| compound | symmetry | system | method | remark | result | measured |
|---|---|---|---|---|---|---|
| CoNiZn2 | P4/mmm, No. 123 | - | SOGGA | - | density of states within about 0.2 eV of the Fermi level 0.655 states/eV per atom; mean Fermi velocity 2.732 10⁵ m/s | - |
| C15 ZrCr2 | Fd-3m | - | DFT-r2SCAN | - | calculated band gap 0.0 eV | - |
| MnCo2Ga3 | P4/mmm, No. 123 | - | HSEsol | doubtful: the cell isn't fully relaxed | density of states within about 0.4 eV of the Fermi level 0.386 states/eV per atom; spin polarisation near the Fermi level -33.99 %; largest spin moment on one atom 3.830 μB | - |
| In2Ga3N5 | I-4m2, No. 119 | - | DFT-PBEsol | - | elastic constant C33 229.3 GPa; elastic constant C44 105.2 GPa; Poisson's ratio (Hill average) 0.296; Vickers hardness (empirical estimate) 11.70 GPa; longitudinal speed of sound in a polycrystal 6.388 km/s; transverse speed of sound in a polycrystal 3.440 km/s | - |
| SrSnP2O8 | C2/m, No. 12 | - | HLE17 | doubtful | hole mass (harmonic mean over directions) 2.507 m_e | - |
| Sb2O3 | P21/c | - | evGW0@r²SCAN | - | calculated band gap 3.5 eV | Sb2O3 (Fd-3m): optical gap = 4.0 eV (roughly, for indirect transitions, at an unstated temperature, by optical measurements) |
| Zr3SeTe5 | P3m1 | -0.8% biaxial strain in the (0001) plane | rVV10 | - | density of states within about 0.2 eV of the Fermi level 0.305 states/eV per atom; energy relative to the unstrained cell 1.158 meV/atom; mean in-plane stress, positive in tension -0.616 GPa | - |
| YPdP | P63/mmc, No. 194 | (0001)-plane biaxial strain: +2% | DFT-r2SCAN | - | energy relative to the unstrained cell 11.06 meV/atom; mean in-plane stress, positive in tension 4.921 GPa | - |
| MgZr3Ir2NiAl2 | Amm2 | - | r²SCAN+SOC | - | density of states within about 0.2 eV of the Fermi level 0.599 states/eV per atom | - |
| Sc2Pd3Pt | R-3m, No. 166 | lattice fixed to that of Sc2Co3Pt | DFT-PBEsol | - | density of states within about 0.2 eV of the Fermi level 0.623 states/eV per atom | - |
| Ga5As4Bi | Imm2, No. 44 | - | DFT-PBEsol | without LO-TO splitting | highest zone-center phonon frequency 257 cm-1 | - |
| purple plague (AuAl2) | Fm-3m | - | PET-OMat-S (machine-learned potential) | - | formation energy -0.4 eV/atom | formation enthalpy = -30.2 kcal/mol (298 K) |